Formula; Space group; System; lab value; Method; Remark; Calculated band-gap energy [eV]
Sr2CaAu; Pnma; (110) surface, 9.4 Å film; -; MS-PBEl; -; 0.00
Li₂SiS₃; Cc; -; -; B3LYP; -; 4.83
PtCuAl; F4̄3m; (110) surface plane, film thickness 6.1 Å; -; r2SCAN+SOC; -; 0.00
Sn₂PtS₅Se; Cm; 2D sheet, layer number N = 1; -; HISS; -; 2.75
manganese disulphide; P3̄m1; -; MnS2 (Pa-3): band gap = 2.0 eV (approximate value quoted from Zhou et al.); SCAN+rVV10; -; 0.00
PbGeI4; C2/m; sheet, 3 layers; -; HISS+SOC; -; 2.56
TaRh₂Al; -; thin (110)-oriented layer, ~10 Å thick, outermost Al replaced by Sn; -; N12; -; 0.00
Na3TaS4; I-42m; (100) surface, 15.4 Å film; -; HSE06; -; 2.81
RhNiCuZn; F4̄3m; (110) surface plane, film thickness 10.2 Å; -; LDA; -; 0.00
lead pyrotantalate; C2/m; -; -; PBE0; -; 4.85
BaLa₄; I4/mmm; (101) surface plane, film thickness 11.0 Å; -; HSEsol; -; 0.00
SrPtIn; P2₁3; (001) surface plane, film thickness 7.0 Å; -; HSE06; -; 0.00
Ag2Cu7; Immm; -; -; LDA; -; 0.00
Ta4Nb5; I4/mmm; (100) surface, 14.7 Å film; -; HSE06; -; 0.00
Z-phase TaCrN; P4/nmm; -; -; HSE06; -; 0.00
Ca₄MgCdP₂As₂; Cm; -; -; HSE06; -; 2.02
Pt₃Ag₂; I4/mmm; -; -; LDA; -; 0.00
ScPtIn₂; Cmcm; (001) surface plane, film thickness 3.8 Å; -; HSEsol; -; 0.00
MgScHfFe; P4mm; (110) surface plane, film thickness 6.5 Å; -; HSE06; -; 0.00
Zr₂Ti₃Ge₄; P2₁/c; (010) surface plane, film thickness 6.9 Å; -; HSE06; -; 0.00
Au₃Cu₂; C2/m; (001) surface plane, film thickness 4.5 Å; -; r²SCAN; -; 0.00
Rb₂TeSe₂; Cmc2₁; (110) surface plane, film thickness 6.3 Å; -; HSE06; -; 2.37
UNI; P4/nmm; 2D sheet, layer count 2; -; HISS; doubtful; 2.38
Hf₂MoPd; P4/mmm; -; -; vdW-DF-cx; -; 0.00